{"formula": "V3Pd7", "sg": "C2/m", "case": "AFM, alternating (010) planes", "xc": "r²SCAN", "cell volume per atom [A^3/atom]": 14.6}
{"formula": "HgZn2S2Te", "sg": "P3m1", "xc": "GGA-PBEsol", "E_form [eV per atom]": -0.43}
{"formula": "Sr3Bi2Se6", "sg": "R-3m", "case": "+2.4% uniaxial strain parallel to [1-100]", "xc": "rev-vdW-DF2", "cell volume per atom [A^3/atom]": 30.1}
{"formula": "SnSi2", "sg": "P3m1", "xc": "HSEsol", "calculated band-gap energy [eV]": 0.19}
{"formula": "MgIrRuFeC", "sg": "Pmmm", "xc": "LDA", "remark": "not the ground state; doubtful", "E_form [eV per atom]": -0.04}
{"formula": "B6As5Sb", "sg": "Pm", "xc": "r²SCAN", "mh* (harmonic average over directions) [m₀]": 0.228, "optical transition energy (median) [eV]": 5.764}
{"formula": "TiPt3Cu2", "sg": "Cmmm", "xc": "GGA-PBEsol", "E_form [eV per atom]": -0.58}
{"formula": "6R-TaSe2", "sg": "R3m", "case": "+1% biaxial strain in the (0001) plane", "xc": "HSE06+D3(BJ)", "calculated band-gap energy [eV]": 0.00, "experiment": "unstrained TaSe2 (2H, P63/mmc): band gap 0 eV (a metal, no gap)"}
{"formula": "Co4Ga3Ge", "sg": "R-3m", "case": "fixed Co4Ga3Sn cell", "xc": "r²SCAN", "magnetic moment per atom [Bohr magnetons per atom]": 0.34}
{"formula": "SrMg2Ag4", "sg": "I4/mmm", "case": "+3% uniaxial strain parallel to [110]", "xc": "r²SCAN", "cell volume per atom [A^3/atom]": 21.5}
{"formula": "XeC2O4F2", "sg": "C2/m", "case": "at 1.5 GPa", "xc": "rVV10", "lattice parameter a [angstrom]": 6.121, "b [angstrom]": 9.693, "lattice parameter c [angstrom]": 4.642, "crystal density [g/cc]": 3.108, "mean nearest-neighbour (NN) spacing [angstrom]": 1.466, "d_min(F–first shell) [angstrom]": 2.055}
{"formula": "PtLi7", "sg": "Fm-3m", "xc": "r²SCAN", "remark": "doubtful: the k-mesh, or the interpolation on it, may be too coarse", "DOS near EF (about ±0.2 eV) [states/eV per atom]": 0.324}
{"formula": "PtTe5", "sg": "Cmmm", "xc": "vdW-DF3-opt2", "cell volume per atom [A^3/atom]": 29.6}
{"formula": "PuAl3", "sg": "Pm-3m", "xc": "LDA", "magnetic moment per atom [Bohr magnetons per atom]": 0.00}
{"formula": "PbC2O4", "sg": "C2/c", "case": "+1.6% biaxial strain in the (010) plane", "xc": "r²SCAN+rVV10", "remark": "doubtful", "mh* (harmonic average over directions) [m₀]": 1.644}
{"formula": "LiRhSe2", "sg": "P-3m1", "case": "at 8 GPa", "xc": "HSE", "cell volume per atom [A^3/atom]": 16.0}
{"formula": "Ir2MnZn5", "sg": "I4/mmm", "xc": "PBEsol+DMFT", "largest long-lived d-shell local moment in the paramagnetic state [μ_B]": 3.336, "maximum equal-time d-shell moment [μ_B]": 3.497}
{"formula": "LaInHgS3", "sg": "Cmcm", "case": "-0.5% uniaxial strain along [100]", "xc": "r²SCAN", "calculated band-gap energy [eV]": 0.96}
{"formula": "HfNi4Zn2Ge", "sg": "P4/mmm", "xc": "LDA", "remark": "doubtful: it includes the strain energy of another functional's geometry", "E_form [eV per atom]": -0.35}
{"formula": "C14H10Br4FeS9", "sg": "P-1", "xc": "r²SCAN+D3(BJ)", "cell volume per atom [A^3/atom]": 15.8, "experiment": "volume 16.32 Å³/atom (296 K, diffraction)"}
{"formula": "CsMnSb", "sg": "P4/nmm", "xc": "vdW-DF2", "remark": "doubtful", "conduction-band effective mass [m₀]": 1.47}
{"formula": "YRh2P2", "sg": "P4/nmm", "xc": "OFR2", "remark": "doubtful: it includes the strain energy of another functional's geometry", "E_form [eV per atom]": -1.12}
{"formula": "La4SnPTe2", "sg": "P2/m", "xc": "HSE", "remark": "without LO-TO splitting", "ω_max(Γ) [cm-1]": 218}
{"formula": "CuMoO4", "sg": "P2/c", "xc": "SevenNet-l3i5 (machine-learned potential)", "minimum optical phonon frequency ω_min at the Γ point (imaginary modes negative) [cm-1]": 66.40}
{"formula": "Fe3Ir8", "sg": "C2/m", "case": "strained +1.12% in shear between [001] and [010]", "xc": "r²SCAN", "calculated band-gap energy [eV]": 0.00}
{"formula": "Ti5Co3", "sg": "P4/mmm", "case": "at a pressure of 3 GPa", "xc": "LDA", "DOS near EF (about ±0.2 eV) [states/eV per atom]": 1.001}
{"formula": "InAl2As2Sb", "sg": "Cm", "xc": "AM05", "E_form [eV per atom]": -0.26}
{"formula": "MgCu2I4", "sg": "I-42m", "xc": "MS0", "calculated band-gap energy [eV]": 2.38}
{"formula": "BaZrPbO5", "sg": "C2/c", "xc": "HSE", "cell volume per atom [A^3/atom]": 16.7}
{"formula": "ZrCrSi4C6", "sg": "Pmm2", "case": "-3% uniaxial strain parallel to [001]", "xc": "r²SCAN-L", "DOS near EF (about ±0.4 eV) [states/eV per atom]": 0.177, "spin polarisation near the Fermi level [%]": 37.98, "largest on-site spin moment [μ_B]": 1.871}
{"formula": "Ag7Cu", "sg": "I4/mmm", "xc": "GGA-PBEsol", "remark": "without LO-TO splitting", "ω_max(Γ) [cm-1]": 188}
{"formula": "Li4SnSiS6", "sg": "P1", "case": "+1.5% uniaxial strain parallel to [100]", "xc": "r²SCAN", "cell volume per atom [A^3/atom]": 20.9}